DFT results

GdErSe$_3$ in Pnma was studied in PBE+U, where its lattice constant a equals 11.16 Å, its lattice constant b equals 4.014 Å and its lattice constant c equals 11.16 Å.
face-centered cubic Rh was studied in SCAN, where its density of states within about 0.2 eV of the Fermi level equals 1.192 states/eV per atom, its mean Fermi velocity equals 6.536 10⁵ m/s, its shear modulus (Hill average) equals 165.3 GPa, its Young's modulus (Hill average) equals 413.8 GPa, its elastic constant C11 equals 465.4 GPa and its elastic constant C12 equals 183.1 GPa. In experiments on it, the shear modulus is 150 GPa (fcc, 293 K), the Young's modulus is 373 GPa (mechanical resonance at room temperature), the C11 is 413 GPa (fcc, 300 K) and the C12 is 193.5 GPa (single crystal, 300 K).
ScBiFe$_2$O$_6$ in R3 (spins antiparallel between neighbouring (0001) planes) was studied in DFT-PBEsol (remark: doubtful: it includes the strain energy of another functional's geometry), where its energy relative to the ferromagnetic start equals -423.8 meV per Fe atom.
Within DFT-r2SCAN, CeYCo$_6$B$_4$ in P6/mmm (biaxially strained by -1.5% in the (0001) plane) is found to have a volume of 11 Å³ per atom.